Computed values

DFT (r2SCAN) gives Ni5Rh6Be5 (space group P4/mmm) (remark: the magnetic order is undecided) a magnetic moment of 0.00 μB per atom.
DFT (r2SCAN) gives TiMn2Rh (space group P4mm) a magnetic moment of 0.52 μB per atom.
DFT (r2SCAN) predicts that magnesium dimolybdate (MgMo2O7) (space group C2) has a volume of 15.3 Å³ per atom. Experiment gives MgMo2O7 (P21/c) a volume of 15.68 Å³/atom (diffraction).
DFT (r2SCAN) gives Ta3Co5B2 (space group P4/mbm) a formation energy of -0.37 eV per atom.
r2SCAN+rVV10 gives MgNb2RuSe6 (space group P2/m) a calculated band gap of 0.00 eV.
r2SCAN+rVV10 gives RuSF2 (space group P21/c) a density of 5.19 g/cm³, an energy above competing phases of 54 meV/atom, a cohesive energy of 4.33 eV/atom and a states at Fermi level of 0.19 per eV per atom.
DFT (r2SCAN) gives Sc3SiS2 (space group Immm) a volume of 18.7 Å³ per atom.
DFT (r2SCAN) gives CaMgFeTe3 (space group P21/m) a density of 4.49 g/cm³, an energy above competing phases of 58 meV/atom, a cohesive energy of 3.53 eV/atom and a states at Fermi level of 0.11 per eV per atom.
DFT (r2SCAN) gives Pd2Al3O7 (space group P3) a density of 5.76 g/cm³, an energy above competing phases of 102 meV/atom, a cohesive energy of 5.41 eV/atom and a states at Fermi level of 0.17 per eV per atom.
DFT (r2SCAN) predicts that Zr2SiO6 (space group P2/c) has a formation energy of -3.48 eV per atom.
DFT (PBEsol) predicts that the (20-21) face of NbMn2AlC2 (space group P63/mmc) has a surface energy of 2.20 J/m².
hybrid DFT (HSE06) gives LiNbO3-type FeScO3 a calculated band gap of 4.00 eV.
hybrid DFT (HSE06) gives MnAlTaO6 (space group P42nm) a calculated band gap of 2.47 eV.
DFT (r2SCAN) gives the (101) face of Cr2Nb8O7 (space group I4/mmm) (no spin) a surface energy of 2.26 J/m².
DFT (r2SCAN) gives B20 RhSi (space group P213) a shear modulus of 95 GPa and a Young's modulus of 253 GPa.
DFT (r2SCAN) gives ScRuMoO6 (space group P21/c) (remark: the magnetic order is undecided) a largest atomic moment of 0.59 μB, a magnetisation of 0.12 T and a lead of parallel spins over the best other order of 0.0 meV per magnetic atom.
DFT (PBEsol) gives Ca3Sn (space group Pm-3m) a shear modulus of 28 GPa and a Young's modulus of 66 GPa.
DFT (r2SCAN) predicts that CaBi2SiO6 (space group Pna21) has a volume of 14.4 Å³ per atom.
DFT (r2SCAN) predicts that ZrW (space group R-3m) (remark: the magnetic order is undecided) has a magnetic moment of 0.04 μB per atom.
DFT (r2SCAN) predicts that MnZrGeN3 (space group Pc) has a largest atomic moment of 3.86 μB, a magnetisation of 0.00 T, a size of the spin polarisation at Fermi level of 0.00 % and a lead of parallel spins over the best other order of -181 meV per magnetic atom.
r2SCAN+rVV10 predicts that Hg2GeBi4 (space group Pm) has a formation energy of 0.04 eV per atom.
hybrid DFT (HSE06) predicts that Ni2CoO3 (space group P63/mmc) has a mean altermagnetic splitting in HSE06 of 0.013 eV.
r2SCAN+U predicts that Ni7O8 (space group C2/m) has an energy above competing phases of 60 meV/atom.
DFT (r2SCAN) gives LuFeSi (space group Pnma) a volume of 16.7 Å³ per atom.